MgBe$_{4}$SiP$_{2}$ in R$\bar{3}$m / r²SCAN / mass density 2.30 g cm⁻³ / crystal binding energy relative to isolated atoms 3.80 eV atom⁻¹
RbTlTe in F-43m / r²SCAN+rVV10 / net spin moment 0.0 Bohr magnetons per atom
USb$_{2}$O$_{6}$ in C2/m / PBE / mean atomic volume 16 A^3/atom [experiment: volume = 14.96 Å³/atom (diffraction)]
dilithium cuprate in Immm / a test of r²SCAN's magnetic order (no splitting calculated) / average altermagnetic splitting ⟨ΔE⟩ from HSE06 0.000 eV
PdAl$_{2}$S$_{4}$ in I4/m / HSE06 / calculated E$_{g}$^dir 2.95 eV
Cs$_{2}$ZnBrCl$_{3}$ in Pnma / HSEsol / formation energy -1.8 eV atom⁻¹
lutetium tellurate in P2$_{1}$2$_{1}$2 / HSE06 / net spin moment 0.0 Bohr magnetons per atom
CaNi2P2 in I4/mmm / r²SCAN+rVV10 / formation energy -0.9 eV atom⁻¹
KLiGeF$_{6}$ in R3 / HSEsol / mean atomic volume 15 A^3/atom
RbRhTe$_{3}$ in P6$_{3}$/mmc / r²SCAN+rVV10 / mass density 6.11 g cm⁻³ / signed distance to the hull of all other phases (positive above) 215 meV atom⁻¹ / crystal binding energy relative to isolated atoms 3.32 eV atom⁻¹ / N(E$_{F}$) 0.62 per eV per atom
Rb$_{2}$NiMnCl$_{6}$ in P4/mmm, element: Ni / PBEsol+U+V (U and V by linear response) / PBEsol+U+V max. site moment 4.45 μB
strontium carbodiimide in I4/mcm / r²SCAN / calculated bandgap energy 3.5 eV